DFT results

Ba₃Sr₆In [No. 11]
functional: DFT (r2SCAN)
net magnetic moment μ: 0.0 Bohr magnetons per atom

WNi6Rh [I4/mmm]
functional: DFT (r2SCAN)
net magnetic moment μ: 0.3 Bohr magnetons per atom

Ti2Co6C [Fm-3m]
functional: DFT (r2SCAN)
net magnetic moment μ: 0.2 Bohr magnetons per atom

Fe3Rh12Ir [P4/mmm]
functional: DFT (r2SCAN)
net magnetic moment μ: 0.3 Bohr magnetons per atom

MnCr₂AsO₈ [No. 65]
functional: r2SCAN+U
net magnetic moment μ: 0.2 Bohr magnetons per atom

CrRuIrAl [No. 216]
functional: DFT (r2SCAN)
net magnetic moment μ: 0.0 Bohr magnetons per atom

LiTlInF₆ [No. 149]
functional: DFT (r2SCAN)
net magnetic moment μ: 0.0 Bohr magnetons per atom

Rb3Ac2PaTe6 [C2/m]
functional: r2SCAN+rVV10
net magnetic moment μ: 0.0 Bohr magnetons per atom

Ti3Au4Al [I4/mmm]
functional: DFT (r2SCAN)
net magnetic moment μ: 0.3 Bohr magnetons per atom

RhPd₅Pt₄ [No. 12]
functional: DFT (r2SCAN)
net magnetic moment μ: 0.5 Bohr magnetons per atom

Cs₃Pb₂NpS₆ [No. 12]
functional: r2SCAN+rVV10
net magnetic moment μ: 0.0 Bohr magnetons per atom

Ba₂CuTeO₆ [No. 12]
functional: DFT (r2SCAN)
net magnetic moment μ: 0.0 Bohr magnetons per atom

GdNiAl₂ [No. 63]
functional: DFT (r2SCAN)
net magnetic moment μ: 1.8 Bohr magnetons per atom

BaFeC [No. 129]
functional: r2SCAN+rVV10
net magnetic moment μ: 0.0 Bohr magnetons per atom

K₂NaGdCl₆ [No. 225]
functional: r2SCAN+rVV10
net magnetic moment μ: 0.7 Bohr magnetons per atom

Sc₃MnPd₂ [No. 47]
functional: DFT (r2SCAN)
net magnetic moment μ: 0.5 Bohr magnetons per atom

MgVO₃ [No. 63]
functional: r2SCAN+U
net magnetic moment μ: 0.0 Bohr magnetons per atom

CuTi(PO4)2 [P1]
functional: r2SCAN+U
net magnetic moment μ: 0.0 Bohr magnetons per atom

CeMnNi₄ [No. 216]
functional: DFT (r2SCAN)
net magnetic moment μ: 0.8 Bohr magnetons per atom
measured: net moment = 0.823 μB/atom (at 2 K, by magnetisation measurements)

NpGa₂ [No. 191]
functional: DFT (r2SCAN)
net magnetic moment μ: 0.0 Bohr magnetons per atom

Cu₆MgO₈ [No. 225]
functional: DFT (r2SCAN)
net magnetic moment μ: 0.1 Bohr magnetons per atom

Ti₅NiSn₂ [No. 6]
functional: DFT (r2SCAN)
net magnetic moment μ: 0.0 Bohr magnetons per atom

Rb₄SrMn₃F₁₂ [No. 229]
functional: r2SCAN+U
net magnetic moment μ: 0.0 Bohr magnetons per atom

BaMnSnSe₄ [No. 43]
functional: r2SCAN+rVV10
net magnetic moment μ: 0.0 Bohr magnetons per atom

Na₃Pu₃TeS₈ [No. 166]
functional: DFT (r2SCAN)
net magnetic moment μ: 1.0 Bohr magnetons per atom

SrWMnP2 [I-4m2]
functional: DFT (r2SCAN)
net magnetic moment μ: 0.6 Bohr magnetons per atom

Tl₃Ba₂NpS₆ [No. 12]
functional: r2SCAN+rVV10
net magnetic moment μ: 0.0 Bohr magnetons per atom

NaLiPuCl₅ [No. 15]
functional: r2SCAN+U
net magnetic moment μ: 0.6 Bohr magnetons per atom

Sr2YRhO6 [P21/c]
functional: DFT (r2SCAN)
net magnetic moment μ: 0.2 Bohr magnetons per atom

GdHCl2 [P63/mmc]
functional: r2SCAN+rVV10
net magnetic moment μ: 0.0 Bohr magnetons per atom

Ti₃CoTe [No. 11]
functional: DFT (r2SCAN)
net magnetic moment μ: 0.1 Bohr magnetons per atom

NaMgHg₂F₈ [No. 12]
functional: DFT (r2SCAN)
net magnetic moment μ: 0.1 Bohr magnetons per atom